First-principles data

## CsCl-type PdAl, at 5 GPa
rSCAN results
density of states within about 0.2 eV of the Fermi level: 0.294 states/eV per atom
mean Fermi velocity: 10.54 10⁵ m/s

## ZrOS [I-4m2]
MACE-MPA-0 (machine-learned potential) results
volume: 19.3 Å³/atom
lab value: ZrOS (P213): volume 15.40 Å³/atom (diffraction)

## ScGaO3 [R32], at 4 GPa
PET-OMAD-S (machine-learned potential) results
volume: 10.4 Å³/atom

## zinc-blende gallium bismide [F-43m]
PET-MAD-S 1.6 (machine-learned potential) results
volume: 32.1 Å³/atom

## ordered In0.5Sc0.25Al0.25N [R3m], -0.5% biaxial strain in the (0001) plane
PBEsol results
energy relative to the unstrained cell: 0.895 meV/atom
mean in-plane stress, positive in tension: -2.360 GPa

## HfRuBi [P-62m], at 2 GPa
PBEsol results
calculated band gap: 0.00 eV

## high quartz (silicon(IV) oxide)
rigid-ion Morse (force field) results
volume: 13.8 Å³/atom
lab value: volume 13.23 Å³/atom (diffraction)

## LiRu3Si2 [P6/mmm], on the lattice of YRu3Si2
PBEsol results
net magnetic moment: 0.26 μB/atom